Computed values

PBE0@PBE gives a sheet of Ga2TeSe (R3m) (3 layers) (remark: doubtful) a valence band maximum below the vacuum level of 5.05 eV.
GGA-PBEsol predicts that the (100) face of ferroelectric orthorhombic zirconia (13.1 Å film) (remark: doubtful: the cells may differ in a second way, such as a distortion that only some of them made, so their differences needn't come from the stated change) has a valence band maximum below the vacuum level of 7.29 eV.
Experiment gives the (10-10) surface of ZnO (P63mc) an ionisation energy of 8 eV ((10-10) face). PBEsol+D3(BJ) gives the (10-10) face of wurtzite zinc oxide (P6_3mc) (5.6 Å film) a valence band maximum below the vacuum level of 5.92 eV.
In the lab, SnO2 (P42/mnm) shows an ionisation energy of 8.6 eV. DFT-LDA predicts that the (100) face of rutile tin dioxide (11.9 Å film) has a valence band maximum below the vacuum level of 8.35 eV.
BLYP+D3 gives the (001) face of CsSbO2 (C2/c) (7.1 Å film) a valence band maximum below the vacuum level of 3.71 eV.
GGA-PBEsol gives the (11-20) face of Li5NCl2 (R-3m) (9.0 Å film) a valence band maximum below the vacuum level of 3.56 eV.
DFT-LDA predicts that the (110) face of CsCl-type rubidium bromide (11.5 Å film) has a valence band maximum below the vacuum level of 5.44 eV.
revPBE gives the (11-20) face of YScInN3 (P3m1) (10.1 Å film) a valence band maximum below the vacuum level of 3.22 eV.
GGA-PBE gives the (110) face of chalcopyrite copper gallium diselenide (5.9 Å film) a valence band maximum below the vacuum level of 5.28 eV.
Experiment gives GaSe (P-6m2) an ionisation energy of 5.4 eV (ultraviolet photoemission in ultrahigh vacuum). DFT-LDA predicts that a nanosheet of beta-gallium selenide (P6_3/mmc) (1 layer) has a valence band maximum below the vacuum level of 5.86 eV.
When CuInSe2 (I-42d) is measured, the ionisation energy is 5.65 eV (single crystal, (011) face, photoelectron spectroscopy). revPBE+D3 predicts that the (110) face of chalcopyrite copper indium diselenide (4.1 Å film) has a valence band maximum below the vacuum level of 5.16 eV.
HSE06@PBE predicts that a nanosheet of MoSeTe (P6_3mc) (3 layers) (remark: doubtful) has a valence band maximum below the vacuum level of 5.58 eV.
HSE06@PBE predicts that a nanosheet of Bi3SbTe4Se2 (remark: doubtful) has a valence band maximum below the vacuum level of 5.62 eV.
PBE0@PBE predicts that the (11-20) surface of LaYO3 (P3m1) (3.8 Å film) has a valence band maximum below the vacuum level of 6.00 eV.
r²SCAN gives the (100) surface of rutile HfO2 (P42/mnm) (12.0 Å film) a valence band maximum below the vacuum level of 8.06 eV.
HSE06@PBE gives the (010) face of InGaPAs (Cm) (6.2 Å film) a valence band maximum below the vacuum level of 5.47 eV.